First-principles data

formula  symmetry  case  expt.  functional  remark  result
cubic Ni4N  -  under biaxial strain of -1.2% in the (001) plane  -  GGA-PBEsol  -  lowest optical phonon at the zone centre (negative if imaginary) 67.44 cm⁻¹
ordered Sr0.5Ca0.5Br  #166  -  -  BLYP  doubtful: it relaxed to a cell whose proportions differ from the given one's by over 8%  lowest optical phonon at the zone centre (negative if imaginary) 13.85 cm⁻¹
AuGeAs2  C2/m  at 5 GPa  -  BLYP  -  lowest optical phonon at the zone centre (negative if imaginary) 62.49 cm⁻¹
CsCaP  P4/nmm  at 4 GPa  -  r²SCAN  -  lowest optical phonon at the zone centre (negative if imaginary) 61.30 cm⁻¹; mean electronic relative permittivity 5.496; long-wavelength refractive index (mean over directions) 2.344
InAgPtMg  #216  -  -  GGA-PBEsol  -  lowest optical phonon at the zone centre (negative if imaginary) 84.09 cm⁻¹; electron-phonon coupling constant λ 0.402; electrons' mean free path at 300 K 14.12 nm
LiNaSO4  I-4  -  LiNaSO4 (P31c): refractive index = 1.495 (powder, at 589 nm, along c, grain immersion in white light)  r²SCAN  -  lowest optical phonon at the zone centre (negative if imaginary) 106.7 cm⁻¹; mean electronic relative permittivity 2.067; long-wavelength refractive index (mean over directions) 1.438; birefringence (extraordinary less ordinary index) 0.002
ordered Zn0.25Hg0.75S  #38  in the ZnHg3Se4 lattice  -  Stillinger-Weber (force field)  -  lowest optical phonon at the zone centre (negative if imaginary) 40.53 cm⁻¹
CsIrSe2  R3m  -  -  SevenNet-l3i5 (machine-learned potential)  -  lowest optical phonon at the zone centre (negative if imaginary) 50.71 cm⁻¹
N2SeS2O2  #15  under 1 GPa pressure  -  HSE06+D3(BJ)  -  lowest optical phonon at the zone centre (negative if imaginary) 37.67 cm⁻¹
Lu4N2S2Se  C2/m  -  -  PET-OMat-S (machine-learned potential)  -  lowest optical phonon at the zone centre (negative if imaginary) 73.17 cm⁻¹
ZnPbAs2  I-42d  -  -  r²SCAN  metallic, and in good metals electrons carry most of the heat; the lattice part leaves out scattering by electrons, so may be too high  lowest optical phonon at the zone centre (negative if imaginary) 50.18 cm⁻¹; mean lattice thermal conductivity at 300 K 8.999 W/(m K); lattice thermal conductivity across the c axis at 300 K 9.025 W/(m K); lattice thermal conductivity along the c axis at 300 K 8.946 W/(m K); mean lattice thermal conductivity at 300 K with a single isotope of each element 9.055 W/(m K)
TiZrSi  #139  under biaxial strain of -1.2% in the (001) plane  -  HSE  -  lowest optical phonon at the zone centre (negative if imaginary) 150.1 cm⁻¹